Simulation summary

NiAs-type SnCu in P63/mmc / r2SCAN / mean atomic volume 18.6 Å³ per atom; vs experiment: volume 19.33 Å³/atom (diffraction)
cubic YRhTe in F-43m, No. 216 / vdW-DF3-opt1 / mean atomic volume 22.6 Å³ per atom
rhombohedral Cu<sub>3</sub>TaSe<sub>3</sub>Te in R3m, No. 160 / r2SCAN / mean atomic volume 23.7 Å³ per atom
rock-salt NaBr in Fm-3m / r2SCAN / mean atomic volume 26.3 Å³ per atom; vs experiment: volume 26.65 Å³/atom (305 K, diffraction)
rhombohedral GdGa<sub>3</sub>O<sub>6</sub> in R3, No. 146 / r2SCAN / mean atomic volume 10.7 Å³ per atom
trigonal Mg<sub>3</sub>Cd<sub>5</sub>S<sub>5</sub>Te<sub>3</sub> in P3m1, No. 156 / PET-OMat-S (machine-learned potential) / mean atomic volume 28.7 Å³ per atom
MoReSi in P-62m / TPSS / mean atomic volume 14.1 Å³ per atom
Pd2AgZn in P-1 / r2SCAN / mean atomic volume 15.1 Å³ per atom
Ga4NP2Sb in P3m1, -1% uniaxial strain along [1-100] / PBEsol / mean atomic volume 19.6 Å³ per atom
rhombohedral Ta<sub>4</sub>Mo in R-3m, No. 166, uniaxial strain ε = +2.25% along [11-20] / PBEsol / mean atomic volume 17.2 Å³ per atom
monoclinic lead titanium oxide in C2/m, No. 12 / BLYP / mean atomic volume 15.0 Å³ per atom; vs experiment: PbTiO3 (P4mm): volume 12.63 Å³/atom (diffraction)
hexagonal HfNbAsP in P-6m2, No. 187 / PBEsol / mean atomic volume 17.5 Å³ per atom
rhombohedral BaSrBiAsO<sub>6</sub> in R3, No. 146 / PET-MAD-S 1.6 (machine-learned potential) / mean atomic volume 14.1 Å³ per atom
Zr4VWN6 in C2/m / r²SCAN+rVV10 (remark: not the ground state) / mean atomic volume 11.3 Å³ per atom
tetragonal aluminum arsenide in P4<sub>2</sub>/mnm, No. 136, uniaxial strain ε = -1.2% along [110] / LDA / mean atomic volume 23.5 Å³ per atom; vs experiment: unstrained AlAs (F-43m): volume 22.67 Å³/atom (diffraction)
trigonal Si<sub>6</sub>GeC<sub>5</sub> in P31m, No. 157 / PBEsol / mean atomic volume 11.7 Å³ per atom
hexagonal CrSnO<sub>2</sub> in P6<sub>3</sub>/mmc, No. 194 / r2SCAN / mean atomic volume 13.3 Å³ per atom
GeSSe in P21/m / rVV10 / mean atomic volume 22.1 Å³ per atom
trigonal CsScCdF<sub>6</sub> in P312, No. 149 / r²SCANh / mean atomic volume 20.4 Å³ per atom
orthorhombic WRuIrCu in Pmmm, No. 47 / r2SCAN / mean atomic volume 13.8 Å³ per atom
tetragonal Al<sub>3</sub>P<sub>2</sub>Sb in I-4m2, No. 119 / PBEsol / mean atomic volume 23.1 Å³ per atom
monoclinic HfZrZnN in C2/m, No. 12 / HSE12s / mean atomic volume 15.9 Å³ per atom
trigonal Nb<sub>2</sub>TiSiC<sub>4</sub> in P3m1, No. 156 / PET-OMAD-S (machine-learned potential) / mean atomic volume 12.8 Å³ per atom
alpha-BaZrP2O8 in C2/m / rMS-RPBEl / mean atomic volume 15.8 Å³ per atom
Sn2SSe3 in Pmn21 / rVV10 / mean atomic volume 26.3 Å³ per atom
vacancy-ordered double perovskite rubidium hexabromotellurate / PET-OMat-S (machine-learned potential) / mean atomic volume 38.3 Å³ per atom
Sc4PdPt3Zn2 in Cm / PBEsol / mean atomic volume 17.6 Å³ per atom
tetragonal CaRhGa<sub>3</sub> in I4mm, No. 107 / r2SCAN / mean atomic volume 19.0 Å³ per atom
WO3 in Pbcm / PET-OMat-S (machine-learned potential) (remark: doubtful) / mean atomic volume 14.3 Å³ per atom; vs experiment: WO3 (P21/c): volume 13.24 Å³/atom (diffraction)
WRuAl2 in Amm2 / PBEsol / mean atomic volume 14.4 Å³ per atom
Mg2ZrN2 in P-3m1, -1% uniaxial strain along [0001] / PBEsol / mean atomic volume 13.4 Å³ per atom
9R-barium ruthenate in R-3m, No. 166, uniaxial strain ε = -2.4% along [11-20] / r²SCAN+SOC / mean atomic volume 13.6 Å³ per atom; vs experiment: unstrained BaRuO3 (R-3m): volume 13.78 Å³/atom (diffraction)